First-principles data

formula & symmetry & system & measured & functional & result \\
\hline
tetragonal ZnSiSb$_2$ & I-42d & +1% equibiaxial strain in (100) & - & PBEsol & volume 27.3 Å³/atom \\
orthorhombic NiP$_2$ (nickel diphosphide) & Pnnm & lattice fixed to that of NiAs$_2$ & - & PBEsol & density of states within about 0.2 eV of the Fermi level 0.411 states/eV per atom \\
hexagonal BaGe$_2$Sn$_3$ & P6/mmm & - & - & HISS+SOC & calculated band gap 0.00 eV \\
rhombohedral SrVF$_6$ & R-3m & +2% biaxial strain in (11-20), no Poisson relaxation & - & r2SCANh & largest spin moment on one atom 0.836 μB; energy relative to the unstrained cell 2.580 meV/atom; mean in-plane stress, positive in tension 2.226 GPa \\
orthorhombic In$_4$AlP$_5$ & Imm2 & - & Al0.2In0.8P (P63mc): band gap 1.8 eV (nanostructure, 300 K, broad cathodoluminescence peak assigned to the shell) & B3LYP & calculated band gap 2.03 eV \\
trigonal TaNbMo$_4$ & P-3m1 & - & - & PET-OMat-S (machine-learned potential) & lowest optical phonon at the zone centre (negative if imaginary) 153.4 cm⁻¹ \\
cubic Y$_3$GaN & Pm-3m & uniaxial strain ε = -0.8% along [001] & - & LDA & volume 20.0 Å³/atom \\
thortveitite-type Sc2Ge2O7 & C2/m & -3% biaxial strain in the (100) plane & - & DD-RSH-CAM & calculated band gap 8.00 eV \\
CsTaN2 & I-42d & - & - & LAK & volume 21.8 Å³/atom \\
orthorhombic Rb$_2$K$_2$Sr$_3$CaSb$_4$ & Fmm2 & - & - & r2SCAN & mean electronic relative permittivity 5.415; long-wavelength refractive index (mean over directions) 2.327 \\
Ti2CuAl5 & Cmmm & - & - & PBEsol & formation energy -0.44 eV/atom \\
monoclinic ZrVO$_4$ & Pc & - & - & r2SCAN & lowest optical phonon at the zone centre (negative if imaginary) 137.8 cm⁻¹ \\